Computed values

Task: estimate the PET-OMat-S (machine-learned potential) result for CoAgSn2 (Pmn21).
Answer: V/N 20 A^3/atom

Task: estimate the r²SCAN result for Au2S3 (Fdd2).
Answer: V/N 21 A^3/atom

Q: What does PET-OMat-S (machine-learned potential) give for ZrNbW2N4 (Pmm2)?
A: The V/N is 11 A^3/atom.

Q: What does PBE give for Co2IrNiAs2 (P-62m)?
A: The V/N is 13 A^3/atom.

Q: What does PBE give for ordered Sn0.5Si0.5O2 (I-4)?
A: The V/N is 18 A^3/atom.

Task: estimate the MACE-MPA-0 (machine-learned potential) result for TiMo (Cmmm) (+1% uniaxial strain along [001]).
Answer: V/N 16 A^3/atom

Q: What does optB88-vdW give for ordered In0.4Ga0.6Sb (Imm2) (-1.2% uniaxial strain parallel to [100])?
A: The V/N is 33 A^3/atom.

Q: What does SevenNet-l3i5 (machine-learned potential) give for LiGe3P3 (Pmc21)?
A: The V/N is 21 A^3/atom.

Task: estimate the PBE result for ordered HfSn0.25Ge0.25Si0.5O4 (P-4m2).
Answer: V/N 12 A^3/atom

Q: What does PBEsol give for ordered Ga1.5Al0.5O3 (Cm) (under biaxial strain of -2.25% in the (010) plane)?
A: The V/N is 10 A^3/atom.

Task: estimate the PET-OMat-S (machine-learned potential) result for Li2HfMoO6 (R3) (under biaxial strain of -0.8% in the (0001) plane).
Answer: V/N 11 A^3/atom

Q: What does EAM (force field) give for L12 FeNi3 (+0.5% uniaxial strain parallel to [001])?
A: The V/N is 10 A^3/atom.
Experimentally, unstrained FeNi3 (Pm-3m) has a volume of 11.14 Å³/atom (diffraction).

Q: What does r²SCAN give for LiAuSb (P4/nmm)?
A: The V/N is 22 A^3/atom.

Q: What does rigid-ion Morse (force field) give for hexagonal barium titanate (P63/mmc) (+1% uniaxial strain parallel to [1-100])?
A: The V/N is 13 A^3/atom.
Experiment gives unstrained BaTiO3 (P63/mmc) a volume of 13.21 Å³/atom (296 K, diffraction).

Q: What does PBEsol give for niobium dioxide (Fm-3m)?
A: The V/N is 10 A^3/atom.
In experiments on NbO2 (I41/a), the volume is 11.71 Å³/atom (diffraction).

Task: estimate the PW91 result for PtCoOSe (R3m) (+2.25% uniaxial strain parallel to [1-100]).
Answer: V/N 14 A^3/atom

Q: What does MACE-MPA-0 (machine-learned potential) give for Li7SbO6 (R3)?
A: The V/N is 10 A^3/atom.
When it is measured, the volume is 9.05 Å³/atom (diffraction).

Task: estimate the rev-vdW-DF2 result for Ge2BiGaTe5 (R3m).
Answer: V/N 29 A^3/atom

Q: What does PBE+D3(BJ) give for ordered NbS0.5SeTe0.5 (P3m1) (under biaxial strain of -0.5% in the (0001) plane)?
A: The V/N is 21 A^3/atom.

Q: What does PBE give for ordered NiGe0.25Si0.75 (R3) (under biaxial strain of +0.5% in the (0001) plane)?
A: The V/N is 12 A^3/atom.

Task: estimate the SevenNet-l3i5 (machine-learned potential) result for MoMn3O8 (P2/m) (under biaxial strain of +1% in the (001) plane).
Answer: V/N 11 A^3/atom

Q: What does PBEsol give for ordered W2Ga0.5Al0.5C (P-6m2) (-0.5% uniaxial strain parallel to [0001])?
A: The V/N is 13 A^3/atom.

Q: What does LDA give for PtPdSi2 (Cc)?
A: The V/N is 15 A^3/atom.

Q: What does PET-MAD-S 1.6 (machine-learned potential) give for KAu3S2 (C2/m)?
A: The V/N is 27 A^3/atom.

Q: What does MACE-MPA-0 (machine-learned potential) give for Hf2Mo2CN (Cmmm)?
A: The V/N is 14 A^3/atom.

Task: estimate the PBE+D3(BJ) result for ordered ReS1.25Se0.75 (P3m1).
Answer: V/N 17 A^3/atom

Task: estimate the rigid-ion Morse (force field) result for ordered Mg2Ge0.5Si0.5O4 (P3m1) (-1.6% uniaxial strain parallel to [0001]).
Answer: V/N 11 A^3/atom

Q: What does PBE give for ordered W0.5Mo0.5Si2 (P4/mmm)?
A: The V/N is 14 A^3/atom.

Q: What does PBE give for VSiCSn (P3m1)?
A: The V/N is 18 A^3/atom.

Task: estimate the PBEsol result for RbTe2Se6 (R-3m) (under 3 GPa).
Answer: V/N 31 A^3/atom

Task: estimate the MACE-MPA-0 (machine-learned potential) result for Li2TaVO6 (R3) (+3% uniaxial strain parallel to [0001]).
Answer: V/N 11 A^3/atom

Q: What does PET-OMat-S (machine-learned potential) give for Ti2TaWAl8 (Imm2) (-0.75% uniaxial strain parallel to [100])?
A: The V/N is 16 A^3/atom.